Simulation summary

| formula | symmetry | system | theory | remark | result | expt. |
|---|---|---|---|---|---|---|
| ordered LiTa0.5Nb0.5O3 | #146 | at 1.5 GPa | PBEsol | - | hole effective mass (harmonic mean over directions) 2.117 mₑ | - |
| VSnS4 | - | sheet | PBEsol | - | E_vac − E_F 5.92 eV | - |
| aluminium niobate (AlNbO4) | #115 | at 6 GPa | PBE | - | calculated energy band gap 2.27 eV | - |
| SrMgBr4 | P4/mmm | - | PBEsol | - | electron band mass 0.30 mₑ | - |
| ReMoN2O2 | #7 | - | CHGNet 0.3.0 (machine-learned potential) | - | atomic volume 10.7 A^3/atom | - |
| PtCu2 | #139 | - | MACE-MPA-0 (machine-learned potential) | doubtful: it relaxed to a cell whose proportions differ from the given one's by over 8%; without LO-TO splitting | top zone-centre optical mode 211 cm^-1 | - |
| ZnHg2STe2 | P3m1 | - | MACE-MPA-0 (machine-learned potential) | - | lowest zone-centre optic mode frequency (negative when imaginary) 21.09 cm^-1 | - |
| ordered Ba0.75Sr0.25SnO3 | #25 | - | PBEsol | - | atomic volume 14.0 A^3/atom | - |
| WAsBr | #187 | at 6 GPa | LDA | - | calculated energy band gap 0.00 eV | - |
| tin diiodide (SnI2) | - | 2D form | MACE-MPA-0 (machine-learned potential) | - | lowest zone-centre optic mode frequency (negative when imaginary) 45.32 cm^-1 | - |
| Zn4P2S | #123 | - | PET-MAD-S 1.6 (machine-learned potential) | - | formation energy -0.06 eV/atom | - |
| LiBiO2 | P4mm | +4.5% biaxial strain in the (100) plane, other dimensions held | vdW-DF2 | - | calculated E_g (direct) 1.527 eV | - |
| ordered Hf0.5Ti1.5AlC | #156 | - | MACE-MPA-0 (machine-learned potential) | - | Hill-averaged shear modulus G_H 84.31 GPa; modulus of elasticity (Hill average) 209.2 GPa; single-crystal elastic constant C11 256.1 GPa; single-crystal elastic constant C12 90.14 GPa; single-crystal elastic constant C13 72.97 GPa; single-crystal elastic constant C33 229.5 GPa | - |
| Sr3ZrHf2O9 | #123 | +3% (001) biaxial strain, out-of-plane dimension fixed | r2SCAN | - | calculated energy band gap 3.87 eV | - |
| SiO2 | P6422 | +4.5% biaxial strain in the (0001) plane | non-SCC DFTB (tight binding) | - | E_strain 22.41 meV per atom; avg. in-plane stress (+ = tension) 6.174 GPa | - |
| Ba2TaSnO6 | #123 | - | MACE-MPA-0 (machine-learned potential) | - | incompressibility 95 GPa | - |
| ordered Sn0.5Ge0.25Si0.25O2 | #65 | -2.4% uniaxial strain parallel to [001] | PBEsol | - | length of lattice vector a 6.431 Å; lattice parameter b 6.525 Å; c 5.878 Å; crystallographic density D_x 6.276 g/cc; mean nearest-neighbour distance 1.862 Å; d_min(Ge–first shell) 1.872 Å | - |
| WMo2ReS8 | #156 | - | optB88-vdW | - | net magnetic moment μ 0.02 Bohr magnetons per atom | - |
| fcc palladium | - | - | PBE | - | atomic volume 15.3 A^3/atom | volume = 14.71 Å³/atom (diffraction) |
| Ni4Ag5Sn3 | #156 | at 1.5 GPa | PBEsol | - | relative volume change -1.119 % | - |
| ordered Co2Ge0.5Si0.5 | #187 | - | PET-OMat-S (machine-learned potential) | - | atomic volume 11.1 A^3/atom | - |
| CdHgZn2S4 | P3m1 | - | PBEsol | without LO-TO splitting | top zone-centre optical mode 333 cm^-1 | - |
| aluminum nitride (AlN) | #216 | - | PET-MAD-S 1.6 (machine-learned potential) | - | Hill-averaged shear modulus G_H 132.4 GPa; modulus of elasticity (Hill average) 323.0 GPa; single-crystal elastic constant C11 292.3 GPa; single-crystal elastic constant C12 141.9 GPa; single-crystal elastic constant C44 193.4 GPa; VRH Poisson's ratio 0.220 | AlN (P63mc): shear modulus = 130.8 GPa, Young's modulus = 330 GPa (substrate ceramic), Poisson's ratio = 0.25 (ceramic, hot-pressed) |
| Mg2Co3Ni3C2 | #115 | - | PET-OMat-S (machine-learned potential) | - | incompressibility 182 GPa | - |